formula & space group & system & theory & result & experiment \\
\hline
D022 NbPd₃ & - & sheared by +1.2% between the [001] and [110] axes & PET-OMAD-S (machine-learned potential) & strain energy 0.777 meV atom⁻¹; τ_shear 1.379 GPa & - \\
parascandolaite (potassium magnesium fluoride) & - & biaxially strained by +2.4% in the (001) plane & PET-OMAD-S (machine-learned potential) & mean atomic volume 13.2 Å^3/atom & unstrained KMgF3 (Pm-3m): volume 12.70 Å³/atom (diffraction) \\
ordered Cd₀.₅Hg₀.₅Te & P3m1, No. 156 & - & DFT-PBE & calculated band gap Eg 0.00 eV & - \\
zinc-blende beryllium selenide & F4̄3m, No. 216 & - & rSCAN & hole effective mass (harmonic mean over directions) 0.368 mₑ & - \\
Ti₂CGe MAX phase & P6₃/mmc, No. 194 & +1.5% [0001] uniaxial strain & MACE-MPA-0 (machine-learned potential) & mean atomic volume 13.5 Å^3/atom & - \\
α-tin & Fd3̄m, No. 227 & biaxially strained by +0.75% in the (110) plane & GFN1-xTB (tight binding) & strain energy 1.240 meV atom⁻¹; mean biaxial stress (tension positive) 0.705 GPa & - \\
PdTe2 & P-3m1 & +1.6% biaxial strain in the (0001) plane & DFT-r2SCAN & resistivity ρ at 300 K 25.3 uOhm cm & unstrained PdTe2 (CdI2 type, P-3m1): resistivity 60 μΩ cm (ceramic, 300 K, electrical resistivity) \\
CaRu2P2 & I4/mmm & on the lattice of CaNi2P2 & DFT-r2SCAN & product of resistivity and electron mean free path along the c direction 11.47 10⁻¹⁶ Ω m² & - \\